DFT results

* cobalt ditelluride, 2D sheet, bilayer, 0° twist, Te atop Te: PW91 density of states within about 0.2 eV of the Fermi level 0.627 states/eV per atom
* As1 Ga3 P1 Sb1 (Imm2): GGA-PBEsol formation energy -0.23 eV per atom
* BaSrTi2O6 (Pmma), 2 + 2 superlattice: rigid-ion Morse (force field) volume 12.4 Å³ per atom
* Mo1 N2 W1 (P-3m1), SL with (m, n) = (1, 1): SCAN density of states within about 0.4 eV of the Fermi level 0.439 states/eV per atom
* Ga2AlBN2As2 (Pm), 1 + 1 superlattice: GGA-PBEsol density of states within about 0.4 eV of the Fermi level 0.102 states/eV per atom
* stannic oxide, 2D sheet: SevenNet-l3i5+D3(BJ) (machine-learned potential) formation energy -1.50 eV per atom
* Bi2 Mn1 Te4, 2D sheet, bilayer, 0° twist, Te atop Te: PBE+D3(BJ) net magnetic moment 0.71 μB per atom
* Ni1 Sn1 (P6_3/mmc): GGA-PBEsol volume 16.8 Å³ per atom [expt.: volume 18.18 Å³/atom (diffraction)]